First-principles data

crystal, space group, case, measured, theory, remark, result
MgTa2Sn intermetallic, No. 123, -, -, PBEsol, -, c-axis resistivity–mean free path product 13.30 10⁻¹⁶ Ω m²
GeSiC2, No. 187, pressure: 3 GPa, -, PBEsol on HSE06 bands+SOC, -, "one-third of the trace of the electron mobility tensor at room temperature 176.4 cm²/Vs; electron mobility in the ab plane at room temperature 231.5 cm²/Vs; mobility of electrons parallel to the c axis at room temperature 66.30 cm²/Vs; μp at room temperature (isotropic average) 52.89 cm²/Vs; basal-plane hole mobility at room temperature 67.72 cm²/Vs; μh,c (300 K) 23.23 cm²/Vs"
1T-SnSe2, No. 164, under biaxial strain of -1.5% in the (0001) plane, -, r2SCAN+D3(BJ), -, out-of-plane strain ε⊥ for the (0001) orientation 1.245 %
Sr4TeSe3, No. 166, -, -, GW (G₀W₀@r2SCAN), -, "calculated direct gap Eg,dir 3.801 eV"
Hf2GeS4Se2, No. 8, -0.5% [010] uniaxial strain, -, r2SCAN+D3(BJ), -, "total energy per atom referenced to zero strain 0.244 meV atom⁻¹; uniaxial stress (+ tensile, − compressive) -0.674 GPa"
chalcopyrite TlCuTe2, -, -, -, HSE06, -, volume 31.5 Å³/atom
SrCa3Te2S2, Cmmm, +1.5% biaxial strain in the (001) plane, -, HSE06, -, calculated bandgap 2.71 eV
zircon-type VLuO4, -, "+2% strain along [110], no Poisson relaxation", unstrained VLuO4 (I41/amd): highest zone-centre phonon 899 cm⁻¹ (Raman), r2SCAN, without LO-TO splitting, highest phonon wavenumber at q = 0 (without LO–TO splitting) 906 cm-1
Ta2SrBaN2O4, No. 107, -, -, PBEsol, -, direction-averaged hole mass mh (harmonic mean) 0.488 mₑ; maximum zone-centre vibrational frequency of the computational cell 921.1 cm-1
platinum gallium germanide (Pt4GaGe), No. 123, -, -, PBEsol, -, stiffness matrix element C33 319.2 GPa; stiffness matrix element C44 61.23 GPa; polarization-averaged intraband plasma energy 5.848 eV; ab-plane unscreened plasma frequency 5.850 eV; c-axis unscreened plasma energy 5.843 eV; direction-averaged ρλ 17.78 10⁻¹⁶ Ω m²
Ti4Ga3Hg intermetallic, No. 139, in the Ti4Cu3Hg lattice, -, MACE-MPA-0 (machine-learned potential), -, lowest zone-center optical phonon frequency (negative if imaginary) 98.38 cm-1
FeIr7 intermetallic, No. 225, pressure: 5 GPa, -, LDA, not the ground state, total magnetic moment per atom 0.00 μB per atom
K2Cs2OAt2, No. 139, -, -, PBEsol, -, Hill-averaged shear modulus GH 4.37 GPa; E_Hill 11.63 GPa; stiffness matrix element C11 24.12 GPa; stiffness matrix element C12 11.49 GPa; stiffness matrix element C13 3.97 GPa
BeNa2GeSeS3, No. 1, -, -, PET-MAD-S 1.6 (machine-learned potential), -, transverse acoustic velocity vT in polycrystalline form 2.245 km/s; elastic Debye temperature θD 269.4 K
α-Bi2O3, P21/c, -0.8% biaxial strain in the (001) plane, unstrained Bi2O3 (P21/c): band gap 2.8 eV (approximate), r2SCAN, -, calculated bandgap 2.75 eV
LaBaNO, No. 160, under biaxial strain of +1% in the (10-10) plane, -, HSE06, without LO-TO splitting, highest phonon wavenumber at q = 0 (without LO–TO splitting) 458 cm-1